Calculated properties

Q: What does GGA-PBEsol give for cubic LiCaF3 in #221 (remark: without LO-TO splitting)?
A: The ω_max(Γ) is 585 cm^-1.

Task: estimate the r²SCAN result for fluorite-type PtAl2 in Fm-3m (at 3 GPa).
Answer: density of states within about 0.2 eV of the Fermi energy 0.371 states/eV per atom, mean carrier speed at the Fermi energy 10.43 10⁵ m/s, ħω_p (directional average) 8.225 eV and ρ_0λ averaged over transport directions 8.113 10⁻¹⁶ Ω m²

Task: estimate the GGA-PBE result for trigonal InAl2N3 in #164.
Answer: calculated minimum direct band gap 2.939 eV

Q: What does SCAN give for stishovite (SiO2) in P42/mnm?
A: The calculated minimum direct band gap is 6.326 eV.
As measured, it has an optical gap of 8.75 eV (single crystal, 290 K, optical absorption threshold).

Task: estimate the GGA-PBEsol result for half-Heusler LuNiSb in #216 (remark: doubtful: the gap is so narrow that the bands may be inverted).
Answer: conduction-band effective mass 0.69 m_0

Task: estimate the PBEsol+D3 result for tetragonal InAl2P2As in #119 (+1.5% biaxial strain in the (001) plane).
Answer: atomic volume 23.1 Å^3/atom

Q: What does SevenNet-l3i5+D3(BJ) (machine-learned potential) give for ScYAl2N4 in P4mm?
A: The wavenumber of the lowest-lying optical phonon at the Brillouin zone centre (negative if imaginary) is -257.8 cm^-1.

Task: estimate the r²SCAN result for tetragonal MgAlSi in #129.
Answer: atomic volume 17.8 Å^3/atom

Task: estimate the GGA-PBEsol result for tetragonal NiAl in #123 (on the lattice of NiCu).
Answer: calculated E_gap 0.00 eV
In the lab, unstrained NiAl (CsCl structure, Pm-3m) shows a band gap of 0 eV (metallic, no gap).

Q: What does r²SCAN give for hcp Cd in #194?
A: The density of states within about 0.2 eV of the Fermi energy is 0.213 states/eV per atom, the mean carrier speed at the Fermi energy is 13.85 10⁵ m/s, the ħω_p (directional average) is 7.787 eV, the intraband plasma frequency ω_p (E ∥ ab) is 7.508 eV, the c-axis Drude plasma frequency is 8.317 eV and the ρ_0λ averaged over transport directions is 13.01 10⁻¹⁶ Ω m².

Q: What does MACE-MPA-0 (machine-learned potential) give for tetragonal WTaGe2Si2 in #99?
A: The bulk modulus B is 175 GPa.

Task: estimate the GGA-PBEsol result for L10 PtZn in P4/mmm.
Answer: mass per unit volume 15.49 g cm⁻³, mean nearest-neighbour (NN) spacing 2.651 Å, a 2.838 Å, unit-cell parameter c 3.466 Å and average nearest-neighbor distance at the 12-coordinate Pt site 2.714 Å
As measured, it has a = 2.864, c = 3.51 Å (diffraction).

Task: estimate the LAK result for VWCO in R3m.
Answer: density of states within about 0.2 eV of the Fermi energy 0.497 states/eV per atom and mean carrier speed at the Fermi energy 3.985 10⁵ m/s

Task: estimate the r²SCAN result for trigonal Zr2CB in #164 (remark: without LO-TO splitting).
Answer: ω_max(Γ) 528 cm^-1

Task: estimate the GGA-PBEsol result for rock-salt MgS in Fm-3m (at 10 GPa) (remark: without LO-TO splitting).
Answer: ω_max(Γ) 315 cm^-1
Experiment gives MgS (Fm-3m) at ambient pressure a highest zone-centre phonon of 240 cm⁻¹ (infrared spectroscopy).

Task: estimate the non-SCC DFTB (tight binding) result for w-BN (-3.6% biaxial strain in the (10-10) plane, other dimensions held).
Answer: total energy per atom referenced to zero strain 43.12 meV/atom and average in-plane normal stress (+ tensile, − compressive) -33.40 GPa

Q: What does GGA-PBEsol give for zinc-blende ZnS (-1% uniaxial strain along [110])?
A: The mass per unit volume is 4.239 g cm⁻³, the mean nearest-neighbour (NN) spacing is 2.313 Å, the minimum distance from S to its nearest neighbors is 2.313 Å and the d_max from S to its first coordination shell is 2.316 Å.
Experimentally, unstrained ZnS (sphalerite, F-43m) has a density of 4 g/cm³ (298 K).

Task: estimate the PET-MAD-S 1.6 (machine-learned potential) result for B2 ScRu in #221.
Answer: bulk modulus B 129 GPa

Q: What does GGA-PBEsol give for tetragonal CuIr in #123?
A: The elastic constant C44 is 115.0 GPa, the ħω_p (directional average) is 7.537 eV, the intraband plasma frequency ω_p (E ∥ ab) is 8.099 eV, the c-axis Drude plasma frequency is 6.262 eV, the ρ_0λ averaged over transport directions is 4.365 10⁻¹⁶ Ω m² and the ρλ figure of merit for basal-plane transport is 4.026 10⁻¹⁶ Ω m².

Q: What does PET-OMAD-S (machine-learned potential) give for cubic Zr in #225?
A: The elastic constant C11 is 77.03 GPa, the elastic constant C12 is 82.62 GPa and the elastic constant C44 is 31.80 GPa.

Task: estimate the GGA-PBEsol result for tetragonal K2PdBr4 in #123 (remark: without LO-TO splitting).
Answer: ω_max(Γ) 258 cm^-1
In experiments on it, the highest zone-centre phonon is 254 cm⁻¹ (powder, far-infrared spectrum).

Q: What does GGA-PBEsol give for CsCl-type MgTl?
A: The atomic volume is 23.7 Å^3/atom.
In the lab, MgTl (Pm-3m) shows a volume of 23.88 Å³/atom (diffraction).

Task: estimate the GGA-PBEsol result for rhombohedral TiVMoC2 in #160 (remark: without LO-TO splitting).
Answer: ω_max(Γ) 691 cm^-1

Task: estimate the GGA-PBEsol result for zircon-type LuPO4 in #141.
Answer: mass per unit volume 6.524 g cm⁻³, mean nearest-neighbour (NN) spacing 1.665 Å, a 6.796 Å, unit-cell parameter c 5.952 Å and average nearest-neighbor distance at the 8-coordinate Lu site 2.295 Å
In experiments on LuPO4 (I41/amd), the density is 6.53 g/cm³ and a = 6.798, c = 5.961 Å (zircon).

Q: What does r²SCAN give for trigonal HfWN in #156 (on the lattice of HfWC)?
A: The density of states within about 0.2 eV of the Fermi energy is 0.363 states/eV per atom, the mean carrier speed at the Fermi energy is 5.918 10⁵ m/s, the ħω_p (directional average) is 5.119 eV, the intraband plasma frequency ω_p (E ∥ ab) is 4.705 eV, the c-axis Drude plasma frequency is 5.859 eV and the ρ_0λ averaged over transport directions is 12.19 10⁻¹⁶ Ω m².

Q: What does GGA-PBEsol give for cubic VFeSb?
A: The formation energy from the elements is -0.27 eV per atom.

Q: What does r²SCAN give for rhombohedral TiTaGe2 in #166?
A: The elastic constant C13 is 115.6 GPa, the elastic constant C33 is 181.9 GPa, the elastic constant C44 is 99.94 GPa, the ħω_p (directional average) is 4.301 eV, the intraband plasma frequency ω_p (E ∥ ab) is 4.357 eV and the c-axis Drude plasma frequency is 4.188 eV.

Q: What does GGA-PBEsol give for hexagonal ScAuO2 in #194?
A: The directional harmonic mean hole mass ⟨1/m_h*⟩⁻¹ is 0.600 m_0.

Q: What does r²SCAN give for Cr3Si-type Nb3Sb (-3.6% uniaxial strain along [001])?
A: The total energy per atom referenced to zero strain is 22.29 meV/atom and the σ_uniaxial (tensile > 0) is -11.08 GPa.

Q: What does r²SCAN+SOC give for trigonal WAlN2 in #156?
A: The formation energy from the elements is -0.72 eV per atom.

Q: What does PBEsol on HSE06 bands + spin-orbit coupling give for zinc-blende GaAs (at 6 GPa)?
A: The directionally averaged electron mobility at 300 K is 293.1 cm²/(V s) and the isotropically averaged hole mobility (T = 300 K) is 520.9 cm²/(V s).
When GaAs (F-43m) at ambient pressure is measured, the electron mobility is 8000 cm²/(V s) (295 K, Hall mobility) and the hole mobility is 400 cm²/(V s) (bulk).

Q: What does GGA-PBE give for tetragonal Mo2TaWN2 in #99?
A: The atomic volume is 12.4 Å^3/atom.